Calculated properties

crystal & space group & case & functional & remark & V/N [A^3/atom] & experimental value \\
\hline
Co2Pt3Ni3 & Cm & - & HSE & - & 13.3 & - \\
tetragonal K$_3$Na$_2$AuO$_2$Te & P$\bar{4}$m2 & biaxially strained by -2% in the (001) plane & MACE-MPA-0 (machine-learned potential) & - & 26.7 & - \\
BaLa2Nb2O9 & I4/mmm & - & GGA-PBEsol & - & 13.9 & - \\
monoclinic NiPtBi$_3$ & P2$_1$/m & at p = 4 GPa & r2SCAN+rVV10 & - & 22.0 & - \\
HfZr2PtSe8 & P1 & - & r2SCAN+D3(BJ) & - & 24.3 & - \\
Na2PbSiSe4 & I-42m & - & r²SCAN & - & 30.8 & - \\
monoclinic Sr$_2$BiSbO$_4$BrCl & Pm & at p = 4 GPa & TPSS & - & 20.6 & - \\
orthorhombic LaAu$_2$ & Cmmm & - & r²SCAN & - & 24.2 & - \\
In4Ga2Te3Se3 & P3m1 & -1.2% biaxial strain in the (0001) plane & PET-MAD-S 1.6+D3(BJ) (machine-learned potential) & - & 30.1 & - \\
triclinic C$_2$ClNO & P$\bar{1}$ & at p = 1 GPa & r2SCAN+D3(BJ) & - & 15.5 & - \\
rhombohedral MgCd$_4$S$_4$Te & R3m & -1.2% [0001] uniaxial strain & GGA-PBEsol & - & 25.8 & - \\
monoclinic Ta$_2$S$_8$ICl & C2 & - & rev-vdW-DF2 & - & 23.7 & - \\
tetragonal Y$_4$ScSb$_5$ & I4/m & - & MACE-MPA-0 (machine-learned potential) & - & 29.2 & - \\
Au2SnSb2 & R-3m & +1.5% biaxial strain in the (0001) plane & GGA-PBEsol & - & 23.6 & - \\
rhombohedral Cr$_5$Ga$_2$C$_3$ & R$\bar{3}$m & - & GGA-PBEsol & - & 10.3 & - \\
monoclinic CuAg$_2$VS$_3$Se & Cm & - & r²SCAN & - & 24.7 & - \\
Cs3Na3P2 & P3m1 & - & GGA-PBEsol & - & 36.9 & - \\
Sc4RhCo2Hg & R-3m & +1.2% biaxial strain in the (0001) plane & GGA-PBEsol & - & 16.8 & - \\
Ag4In3Sn3 & P3m1 & - & PET-OMat-S (machine-learned potential) & - & 24.9 & - \\
rhombohedral Cu$_7$S$_5$SeTe & R3m & at p = 9 GPa & GGA-PBEsol & - & 16.6 & - \\
LaScAl2O6 & P4/mmm & at 3 GPa & CHGNet 0.3.0 (machine-learned potential) & - & 10.2 & - \\
monoclinic Pt$_3$TiTeSe$_7$ & Cm & biaxially strained by +1.6% in the (001) plane & BEEF-vdW & doubtful: it relaxed to a cell whose proportions differ from the given one's by over 8% & 26.1 & - \\
orthorhombic C$_2$N$_2$Te & Cmce & - & HSE06+D3 & - & 22.8 & - \\
trigonal TaTi$_3$Bi$_2$P$_2$ & P3m1 & - & PET-MAD-S 1.6 (machine-learned potential) & - & 18.8 & - \\
orthorhombic Mg$_2$SeTe & Pmc2$_1$ & ordered, space group Pm, 67% unlike pairs & r²SCAN & - & 29.8 & - \\
Eu4Sb2O & I4/mmm & - & GGA-PBEsol & - & 26.7 & - \\
rhombohedral MgTi$_3$Ru$_4$ & R$\bar{3}$m & biaxially strained by +1% in the (0001) plane & r²SCAN & - & 14.6 & - \\
tetragonal UCuP$_2$ & P4/nmm & - & GGA-PBEsol & - & 15.9 & - \\
cubic Cr$_7$Ge & Pm$\bar{3}$ & biaxially strained by +1% in the (111) plane & HISS & - & 11.3 & - \\
Hf3Si3N8 & C2 & - & GGA-PBEsol & - & 11.5 & - \\
orthorhombic TiCoRhSi & Cmmm & biaxially strained by +1% in the (001) plane & GGA-PBEsol & - & 12.6 & - \\
hexagonal ZrO & P-62m & +1.5% biaxial strain in the (0001) plane & r²SCAN & - & 13.1 & unstrained ZrO (Fm-3m): volume = 12.33 Å³/atom (diffraction) \\